[HSE06+D3] NaI in Fm3̄m, cubic: lattice parameter a = 6.283 Å; vs measured: a = 6.46 Å (rock-salt (B1), 298 K)
[HSE06+D3] monoclinic GeP in C2/m: lattice parameter a = 14.381 Å, lattice parameter b = 3.634 Å, c-axis length = 8.914 Å, interaxial angle β = 97.73 °; vs measured: a = 15.195, b = 3.634, c = 9.194 Å (single crystal, single-crystal X-ray diffraction, on the paper's own axes)
[r²SCAN+D3] orthorhombic OsB₂ in Pmmn, orthorhombic: lattice parameter a = 2.865 Å, lattice parameter b = 4.668 Å, c-axis length = 4.065 Å; vs measured: a = 2.872, b = 4.684, c = 4.076 Å (diffraction, on the paper's own axes)
[r²SCAN+D3] AlB2-type HoB₂: lattice parameter a = 3.266 Å, c-axis length = 3.813 Å; vs measured: a = 3.273 Å (AlB2 type)
[DFT-HSE06] rock-salt EuTe in Fm3̄m, cubic: lattice parameter a = 6.634 Å; vs measured: a = 6.598 Å (rock salt, bulk)
[HSEsol] MgCu2 in Fd-3m: lattice parameter a = 6.987 Å; vs measured: a = 7.03 Å (C15 (Cu2Mg type))
[rev-vdW-DF2] Au₂Nb in P6/mmm, hexagonal: lattice parameter a = 4.660 Å, c-axis length = 2.748 Å; vs measured: a = 4.63, c = 2.73 Å (diffraction)
[BEEF-vdW] Eu₂O₆S in C2/c, monoclinic: lattice parameter a = 13.963 Å, lattice parameter b = 4.290 Å, c-axis length = 8.356 Å, interaxial angle β = 107.86 °
[DFT-PBEsol] C15 YIr2 in Fd-3m: lattice parameter a = 7.492 Å; vs measured: a = 7.524 Å (C15 Cu2Mg type)
[BLYP] TiCu₂Rb₂S₄ in P4₂/mcm, tetragonal: lattice parameter a = 5.778 Å, c-axis length = 13.745 Å; vs measured: a = 5.605, c = 13.154 Å (153 K, diffraction)
[BLYP] kotoite (Mg₃B₂O₆): lattice parameter a = 4.565 Å, lattice parameter b = 5.510 Å, c-axis length = 8.547 Å; vs measured: a = 4.497, b = 5.398, c = 8.416 Å (diffraction, on the paper's own axes)
[AM05] cubic Laves phase Al₂Ce: lattice parameter a = 7.867 Å; vs measured: a = 8.059 Å (Cu2Mg type)
[PBE0] Co₂Na₇O₆ in C2/c, monoclinic: lattice parameter a = 14.522 Å, lattice parameter b = 5.777 Å, c-axis length = 10.596 Å, interaxial angle β = 105.04 °
[r²SCAN+D3] L12 Ni₃Fe in Pm3̄m, cubic: lattice parameter a = 3.497 Å; vs measured: a = 3.555 Å (L1_2)
[DFT-r2SCAN] CoBr2 in P-3m1: lattice parameter a = 3.746 Å, c-axis length = 6.346 Å; vs measured: a = 3.728 Å (CdI2 type)
[DFT-PBE] Heusler FeCo₂Ge: lattice parameter a = 5.742 Å; vs measured: a = 5.738 Å (Heusler)